Calculated properties

DFT-r2SCAN run on AgVTeO5 [P21/c] finished: formation energy from the elements = -1.56 eV/atom
DFT-r2SCAN run on Ti4In2CN [P-3m1] finished: formation energy from the elements = -1.00 eV/atom
DFT-r2SCAN run on Ag2BaCuSe3 [P2_1/m, no. 11] finished: formation energy from the elements = -0.71 eV/atom
r2SCAN+rVV10 run on KMo6S6 [P-6] finished: crystal density = 4.77 g/cm^3, energy relative to the most stable decomposition products = 73 meV per atom, cohesive energy (E_coh) = 5.04 eV/atom, total DOS at the Fermi energy = 0.28 per eV per atom
DFT-r2SCAN run on GeMgNa2O4 [I-4, no. 82] finished: crystal density = 3.27 g/cm^3, energy relative to the most stable decomposition products = 14 meV per atom, cohesive energy (E_coh) = 4.58 eV/atom
Boltzmann equation in r2SCAN run on orthorhombic zinc monoantimonide [Pbca, no. 61] finished: directionally averaged lattice thermal conductivity κ_L at room temperature from the r2SCAN phonon BTE = 2.54 W/(m K), max-to-min anisotropy ratio of the phonon thermal conductivity at room temperature from r²SCAN BTE calculations = 1.25, minimum principal component of κ_ph(300 K) from the BTE at the r²SCAN level = 2.19 W/(m K) [experiment: thermal conductivity = 3.5 W/(m K) (300 K)]
r2SCAN+rVV10 run on barium thioaluminate [I422, no. 97] finished: formation energy from the elements = -1.72 eV/atom
r2SCAN, with a core hole run on LiTiN3 [C2/m], element: N finished: average N 1s core-electron binding energy (CEBE) in the core-hole approach = 397.36 eV, maximum N 1s BE difference between sites = 7.52 eV
r2SCAN+rVV10 run on BiCaI [I4/mmm, no. 139] finished: computed bandgap energy = 0.00 eV
DFT-r2SCAN run on ordered AcHgIn0.5Ga2.5 [P-4m2, no. 115] finished: energy relative to the most stable decomposition products = 10 meV per atom, cohesive energy (E_coh) = 2.96 eV/atom
an optimally tuned hybrid (PBE-based) run on thallium pyrovanadate [P-3m1, no. 164] finished: tuned percentage of short-range HF exchange = 17.7 %, ⟨r²⟩ − ⟨r⟩² of the Wannier function used for tuning = 1.49 Å²
DFT-r2SCAN run on Ac2GeO6Zn [Fm-3m, no. 225] finished: volume per atom = 12.4 Å³ per atom
DFT-r2SCAN run on Ca2NaO6Re [R-3, no. 148] finished: volume per atom = 12.8 Å³ per atom
r2SCAN+rVV10 run on SbSe2Tl [R3m, no. 160] finished: crystal density = 7.07 g/cm^3, energy relative to the most stable decomposition products = 17 meV per atom, cohesive energy (E_coh) = 3.01 eV/atom
DFT-r2SCAN run on Ga2PtRa4 [P-3m1, no. 164] finished: net magnetic moment μ = 0.00 Bohr magnetons per atom
r2SCAN+rVV10 run on K2MnTe2 [Ibam] finished: largest principal effective mass of holes = 13.21 m0, splitting between the top two valence bands at the VBM = 0.11 eV, closest approach in energy of the next band to the lowest conduction band in the vicinity of the CBM = 0.01 eV, minimum splitting between the top two valence bands near the VBM = 0.00 eV
DFT-r2SCAN run on AgBiLi2 [Fm-3m, no. 225] finished: volume per atom = 18.7 Å³ per atom [experiment: AgBiLi2 (F-43m): volume = 19.10 Å³/atom (diffraction)]
r2SCAN+rVV10 run on Ac2O2Te [Amm2, no. 38] finished: largest principal effective mass of holes = 7.68 m0, splitting between the top two valence bands at the VBM = 0.21 eV, closest approach in energy of the next band to the lowest conduction band in the vicinity of the CBM = 0.52 eV, minimum splitting between the top two valence bands near the VBM = 0.06 eV, absolute CBM offset between spin channels = 0.00 eV, absolute VBM offset between spin channels = 0.00 eV
DFT-r2SCAN run on lithium magnesium nitride [P4/nmm, no. 129] finished: static dielectric constant κ = 19.9
DFT-PBEsol run on Ti2TcAg [P4/mmm] finished: Allen–Dynes logarithmic average frequency = 18.4 meV, defect-free London length λ_L = 51 nm, intrinsic coherence length ξ_0 = 167 nm, superconducting gap variation over the Fermi surface = 51 %, λ⟨ω²⟩ = 263 meV²
DFT-HSE06 run on BeP2Si [Pna2_1, no. 33] finished: computed minimum direct band gap = 2.08 eV
optB86b-vdW run on SSeTa [P3m1, no. 156] finished: computed bandgap energy = 0.00 eV [experiment: SSeTa (phase not stated): band gap = 0 eV (a metal, no gap)]
r2SCAN+rVV10, at 0 K, by one route run on Ge2P2Se6 [Pc, no. 7] finished: P_sp = 41.6 μC/cm²
r2SCAN+rVV10 run on AsBaNa [P-62m, no. 189] finished: computed Kane energy E_P of the lowest direct interband transition = 0.30 eV